Computed values

Formula & Space group & System & Functional & Remark & Volume [Å³/atom] & expt. \\
\hline
ordered Ge₀.₁₂₅Sn₀.₈₇₅ & #215 & -1.6% axial strain in the [110] direction & r²SCAN & - & 33.4 & - \\
In3PSb2 & I-4m2 & - & PBE & - & 32.8 & - \\
α-tungsten trioxide & #129 & - & PBEsol & - & 13.9 & volume 13.83 Å³/atom (diffraction) \\
Pb₄SnTe₅ & #12 & +1% (100) biaxial strain & PBEsol & - & 33.3 & - \\
HfSn₃O₈ & #65 & external pressure of 1.5 GPa & PBEsol & - & 10.8 & - \\
PtAuCuAl & #47 & external pressure of 9 GPa & CHGNet 0.3.0 (machine-learned potential) & doubtful: it relaxed to a cell whose proportions differ from the given one's by over 8% & 14.1 & - \\
Si4C3Ge & P3m1 & - & LDA & - & 12.6 & - \\
Rb₂NiZn₃F₁₀ & #2 & - & PBE+U & - & 15.6 & - \\
rock-salt sodium bromide & #225 & - & optB88-vdW & - & 26.7 & volume 26.65 Å³/atom (305 K, diffraction) \\
yttrium oxyselenide (Y₂O₂Se) & #164 & +2% axial strain in the [0001] direction & PBE & - & 17.7 & - \\
antiperovskite MgCNi₃ & - & - & SevenNet-0 (machine-learned potential) & - & 11.1 & - \\
ordered IrGe₀.₅Si₀.₅ & #4 & - & PBE & - & 14.3 & - \\
Sn4CGe3 & Amm2 & - & PBE & - & 26.6 & - \\
Sn5Ge4Si & Cm & +3% uniaxial strain along [010] & LDA & - & 27.2 & - \\
ordered Zr₀.₅Ti₀.₅N & #123 & -1% (110) biaxial strain & SevenNet-l3i5 (machine-learned potential) & - & 10.9 & - \\
CuAu-ordered GaAs₀.₅P₀.₅ & - & -1.5% (001) biaxial strain & r2SCAN+D3(BJ) & - & 21.0 & - \\